Computed values

1. rock-salt BaTe: optB88-vdW volume 43.4 Å³ per atom [expt.: volume = 42.62 Å³/atom (diffraction)]
2. GeSi2N4 (Pm), S substituting for N (site 4 of 8), 1 in 16: PBE+D3(BJ) (remark: doubtful: it includes the strain energy of another functional's geometry) energy of substitution 4.27 eV
3. Pb4S3Te (C2/m, monoclinic): PBE shortest nearest-neighbor distance 3.005 angstrom
4. Ti2MnCo (P4/mmm, tetragonal), (110)-oriented surface, film thickness 8.4 Å: r²SCAN (remark: doubtful) magnetic moment per atom 0.40 μB/atom
5. TeSe3 (P3_121, trigonal): r2SCAN+D3(BJ)-ATM (remark: doubtful: it relaxed to a cell whose proportions differ from the given one's by over 8%) computed bandgap energy 0.66 eV
6. In3Ga2As5 (Cm), (11-20) surface, 4.2 Å film: r²SCAN CBM depth below vacuum 3.56 eV
7. GaAlP2 (P3m1), (11-20) surface, 3.9 Å film: PBEsol CBM depth below vacuum 3.71 eV
8. ZrTaC2 (R-3m, rhombohedral), P(C) defect, substitution level 1/14: RPBE near-Fermi-level density of states (DOS, window half-width ≈ 0.4 eV) 0.289 states/eV per atom